Simulation summary

| formula | space group | system | measured | functional | remark | result |
|---|---|---|---|---|---|---|
| monoclinic MgSiO2(OH)2 | P2_1/c | - | MgSiO2(OH)2 (phase H, Pnnm): density = 3.47 g/cm³ | HSE06+D3 | - | calculated minimum direct band gap 7.51 eV; density 3.56 g/cm^3; ΔE vs. competing phases 123 meV/atom |
| orthorhombic Mg2TiO4 (magnesium orthotitanate) | Imma | - | Mg2TiO4 (Fd-3m): density = 3.52 g/cm³ (single crystal, synthetic octahedral crystals, specific gravity) | r2SCAN meta-GGA | - | density 3.56 g/cm^3; ΔE vs. competing phases 23 meV/atom; E_coh 5.92 eV/atom |
| NaCrF3 | C2/c | - | - | r2SCAN+U | the magnetic order is undecided | maximum atomic magnetic moment μ_max 3.11 μB; saturation magnetisation μ_0M_s 0.71 T; lowest energy among non-FM spin configurations, referenced to FM 0.0 meV per magnetic atom |
| wurtzite-stannite Ag2HgSnS4 | - | - | - | GGA-PBE | - | V/N 25 Å³/atom |
| SrTeO3 | P213 | - | - | r2SCAN meta-GGA | - | net magnetization 0.0 μB per atom |
| tetragonal Sr5Mn2Sn2Te3 | I4/mmm | - | - | r2SCAN meta-GGA | - | density 4.87 g/cm^3; E_coh 3.67 eV/atom |
| monoclinic CrP2 (chromium diphosphide) | C2/m | - | - | r2SCAN meta-GGA | - | net magnetization 0.0 μB per atom |
| monoclinic VPN3 | C2/c | - | - | r2SCAN meta-GGA | the magnetic order is undecided | net magnetization 0.2 μB per atom |
| monoclinic CuNbO3 | C2/m | compare: unasked | volume = 13.54 Å³/atom (diffraction) | DFT-LDA | - | LDA equilibrium volume 13.21 Å³/atom; formation energy in the local density approximation -2.196 eV/atom |
| rhombohedral PH3Cl2 | R-3m | - | - | r2SCAN+D4 | - | V/N 18 Å³/atom |
| Na7Fe3O10 | C2/m | - | - | r2SCAN+U | - | maximum atomic magnetic moment μ_max 3.97 μB; saturation magnetisation μ_0M_s 0.00 T; lowest energy among non-FM spin configurations, referenced to FM -2 meV per magnetic atom |
| triclinic Si3(NH3)H3NBr6 | P1 | - | - | r2SCAN+D4 | - | formation energy from the elements -0.6 eV/atom |
| monoclinic Y2MnCo3 | C2/m | - | - | r2SCAN meta-GGA | - | V/N 16 Å³/atom |
| monoclinic AgZnF5 | C2/c | - | - | r2SCAN meta-GGA | - | density 4.66 g/cm^3; ΔE vs. competing phases 6 meV/atom; E_coh 3.03 eV/atom |
| triclinic Li3Ni8Si4O20 | P-1 | - | - | r2SCAN+U | - | formation energy from the elements -1.9 eV/atom |
| cubic VRhSn | F-43m | - | - | r2SCAN meta-GGA | - | net magnetization 0.0 μB per atom |
| LuCuSe2 | P3m1 | - | - | GGA-PBE | - | formation energy from the elements -1.2 eV/atom |
| cubic Ba2LaBiO6 | Fm-3m | - | - | PET-MAD, harmonic (on a structure that the potential relaxed and DFT didn't) | - | lowest zone-center optical phonon frequency (MLIP, imaginary shown as negative) -150 1/cm; highest Γ-point phonon frequency without LO-TO splitting (machine-learning potential) 685 1/cm; lowest phonon frequency at cell-doubling wavevectors from a machine-learning potential (negative if imaginary) -134 1/cm; largest imaginary phonon frequency from a machine-learning potential (given as negative, 0 if none) -150 1/cm; highest phonon frequency from a machine-learned interatomic potential 696 1/cm; octahedral tilt mode frequency (machine-learned potential, negative if imaginary) -150 1/cm |
| orthorhombic TlBaBiSnTe5 | Cmc2_1 | share: 15 | - | HSE06 with 15% exact exchange | - | HSE06 bandgap (15% HF exchange) 0.14 eV |
| triclinic Li2CoTeO6 | P1 | - | - | r2SCAN+U | the magnetic order is undecided | net magnetization 0.1 μB per atom |
| MgTiNbSn | Ama2 | - | - | r2SCAN meta-GGA | - | calculated band gap Eg 0.0 eV |
| monoclinic AgCrF5 | C2/c | - | - | r2SCAN+U | - | density 4.59 g/cm^3; ΔE vs. competing phases 14 meV/atom |
| monoclinic TlHg3O2F3 | C2 | - | - | r2SCAN+rVV10 | - | density 10.06 g/cm^3; E_coh 2.61 eV/atom |
| NiGe | P4/nmm | - | - | r2SCAN meta-GGA | - | shear modulus G 52 GPa; Young's modulus of elasticity 139 GPa |
| monoclinic Sb2SeS2 | C2 | - | - | r2SCAN+rVV10 | - | net magnetization 0.0 μB per atom |
| cubic EuIn | Pm-3m | - | - | r2SCAN+U | - | energy of the trivalent state relative to the divalent state 0.89 eV per ion; (V_divalent − V_trivalent)/V_divalent 13.6 % |
| trigonal Li4CuB4 | P-3m1 | - | - | GGA-PBE | - | net magnetization 0.0 μB per atom |
| orthorhombic LiBaBr3 | Pnma | - | - | r2SCAN meta-GGA | - | net magnetization 0.0 μB per atom |
| hexagonal GdHg2 | P6/mmm | - | - | r2SCAN+rVV10 | - | incompressibility 74 GPa |
| orthorhombic Rb2Ni3Te4 | Fmmm | - | - | HSE06 hybrid DFT | - | calculated band gap Eg 1.2 eV |
| tetragonal Rb2CrVF6 | P4/mmm | - | - | r2SCAN+U | - | density 4.34 g/cm^3; ΔE vs. competing phases 32 meV/atom |
| tetragonal HgF (mercurous fluoride) | I4/mmm | - | - | r2SCAN+D4 | - | calculated minimum direct band gap 2.92 eV |